First-principles data

ScBr3, sheet by r²SCAN -> lattice constant a 6.743 Å, vertical distance between the top and bottom atoms 3.052 Å
Sn<sub>3</sub>NiPt<sub>2</sub>La<sub>3</sub>, (10-10) slab, ≈13-Å-thick layer, indices in the ordered crystal's lattice basis by HISS -> calculated band gap 0.0 eV
IrZr<sub>3</sub>N (Cmcm, orthorhombic), B<sub>i</sub>[0] defect, 30-atom supercell, elemental reference states by HSE (remark: doubtful: it includes the strain energy of another functional's geometry) -> E<sub>f</sub> 0.0 eV
Al<sub>2</sub>FeLiO<sub>6</sub> (C2/m, monoclinic) by HSE (remark: not the ground state) -> net spin moment 0.3 μB per atom
CuZr<sub>2</sub>P (Amm2, orthorhombic), Ag<sub>Cu</sub> defect, 1/7 substitution by HISS -> average DOS within approximately ±0.4 eV of the Fermi level 0.415 states/eV per atom
CoWGe (Pnma, orthorhombic) by HSE -> average DOS within approximately ±0.4 eV of the Fermi level 0.426 states/eV per atom
SnAuNiSb, (11-20) slab, approximately 10 Å thick, indexed in the ordered unit cell, with In on the outermost Sn sites by GGA-PBEsol -> mean NN distance 2.573 Å, vertical distance between the top and bottom atoms 8.231 Å, substituent–host nearest-neighbor distance in the film 2.606 Å
strontium orthostannate (P4<sub>2</sub>/ncm, tetragonal) by r²SCAN -> calculated largest gap near E<sub>F</sub> 3.621 eV, calculated highest occupied to lowest unoccupied eigenvalue gap 3.621 eV; vs lab value: Sr2SnO4 (Cmce): optical gap 4.6 eV (roughly, at an unstated temperature, by optical absorption)
Zn<sub>2</sub>Au<sub>2</sub>Sr (Cmme, orthorhombic), Ga<sub>Zn</sub> defect (4-fold site), 1/12 substitution by r²SCAN (remark: doubtful: it includes the strain energy of another functional's geometry) -> substitution energy -0.2 eV
TiVNi2Ge4 (I4/mmm) by MACE-MPA-0 (machine-learned potential) -> atomic volume 14 A^3/atom
InGaS2 (Cm) by PET-OMat-S+D3(BJ) (machine-learned potential) (remark: doubtful: it relaxed to a cell whose proportions differ from the given one's by over 8%) -> atomic volume 22 A^3/atom
Zn<sub>2</sub>PdBa (R3m, rhombohedral), (11-20) surface plane, thickness t = 8.8 Å by r2SCAN+SOC -> calculated band gap 0.0 eV